First-principles data

Experiment gives CNb2Sn (P63/mmc) a Young's modulus of 216 GPa. Within LAK, CNb2Sn MAX phase is found to have an isotropic shear modulus of 79.0 GPa, an isotropic Young's modulus of 203 GPa, an isotropic Poisson's ratio of 0.284, an elastic constant C11 of 243 GPa, an elastic constant C12 of 88.6 GPa and an elastic constant C13 of 124 GPa.